crystal, space group, system, theory, remark, result, measured
Ti6C2O, #136, -, r2SCAN, -, volume 13 Å3/atom, -
TiBi2ScO6, R3, on the lattice of TiBi2FeO6, PBEsol, -, electronic density of states near the Fermi level (within about 0.2 eV) 0.421 states/eV per atom; elastic constant C11 166.0 GPa; elastic constant C12 222.4 GPa; elastic constant C13 121.8 GPa; elastic constant C33 136.6 GPa; elastic constant C44 60.81 GPa, -
NaCl-type indium monotelluride, -, uniaxially strained by +1.2% along [111], PET-OMAD-S (machine-learned potential), -, volume 29 Å3/atom, unstrained InTe (Fm-3m): volume = 29.22 Å³/atom (diffraction)
PdNiGe2, #11, uniaxially strained by -1.2% along [001], HSE06, -, calculated band gap 0.0 eV, -
Mn2CoSn, #216, at 15 GPa, PBEsol, -, net spin moment 0.8 μB per atom, "Mn2CoSn (F-43m) at ambient pressure: saturation moment per atom = 0.745 μB (polycrystal, 5 K, SQUID)"
Mg2SnCdSe4, #12, (010) plane strained biaxially by -1.5%, HSE06, -, volume 22 Å3/atom, -
SnSeTe, #12, (100) plane strained biaxially by +1%, HSE06, "doubtful: the average over energy may be far from the value at the Fermi level itself, and can even change the other way", electronic density of states near the Fermi level (within about 0.2 eV) 0.305 states/eV per atom, -
Li2SiTeO6, #146, -, PET-OMat-S (machine-learned potential), -, elastic constant C44 8.61 GPa; VRH Poisson's ratio 0.309, -